DFT results

Task: estimate the DFT (LDA) result for InAsO2 (R-3m, No. 166) (at the lattice parameters of InScO2).
Answer: minimum optical phonon frequency ω_min at the Γ point (imaginary modes negative) 98.90 cm^-1

Task: estimate the MS2 result for Tl3ClBr2 (P-3m1, No. 164) (remark: doubtful: it includes the strain energy of another functional's geometry).
Answer: E_f -0.85 eV/atom

Q: What does OFR2 give for YRuIr (Imma) (+1.5% biaxial strain in the (001) plane)?
A: The density of states within about 0.2 eV of the Fermi energy is 0.970 states/eV per atom.

Task: estimate the DFT-r2SCAN result for AlGe2Sb (I-42d, No. 122) (ε_biax = +1.6% in the (001) plane).
Answer: elastic strain energy 4.215 meV per atom and half-trace of the in-plane stress tensor (compression negative) 1.566 GPa

Q: What does DFT-HSE06 give for GaMo2C MAX phase?
A: The cell volume per atom is 13.1 Å³ per atom.

Task: estimate the r2SCAN+SOC result for Al4SbPBi2 (I-4).
Answer: electron effective mass 0.12 m0

Q: What does DFT-PBEsol give for Ca2SrBaO2S2 (P3m1, No. 156) (at the lattice parameters of BaSrCd2O2S2)?
A: The static relative permittivity is 8.6.

Task: estimate the SevenNet-0+D3(BJ) (machine-learned potential) result for La4Te3SeCl4 (Fmm2, No. 42).
Answer: highest zone-center phonon frequency of the computed cell 191.9 cm^-1

Q: What does BEEF-vdW give for NiAg2Co3 (C2/m, No. 12)?
A: The cell volume per atom is 13.6 Å³ per atom.

As measured, CaMoO4 (I41/a) has a band gap of 4.76 eV (single crystal, optical absorption edge).
Task: estimate the DFT-HSE06 result for scheelite-type calcium molybdenum oxide (I41/a, No. 88).
Answer: calculated smallest direct gap 4.860 eV

Q: What does rVV10 give for Zr2SSeTe2 (P3m1)?
A: The cell volume per atom is 28.1 Å³ per atom.

Task: estimate the DFT-PBEsol result for RbAgZrF6 (P312).
Answer: calculated bandgap energy 3.32 eV

Q: What does DFT-r2SCAN give for InZnTi4O2 (P-6m2, No. 187) (ε_biax = -1.2% in the (10-10) plane)?
A: The minimum optical phonon frequency ω_min at the Γ point (imaginary modes negative) is 75.77 cm^-1.

Task: estimate the rev-vdW-DF2 result for AlCuMg (I4mm, No. 107).
Answer: cell volume per atom 15.9 Å³ per atom

Task: estimate the DFT-PBEsol result for ordered Ca0.5Ba0.5Se (R-3m, No. 166) (remark: without LO-TO splitting).
Answer: ω_max(Γ) 207 cm^-1

Task: estimate the DFT-r2SCAN result for NbSbO5 (P4/n, No. 85).
Answer: cell volume per atom 13.5 Å³ per atom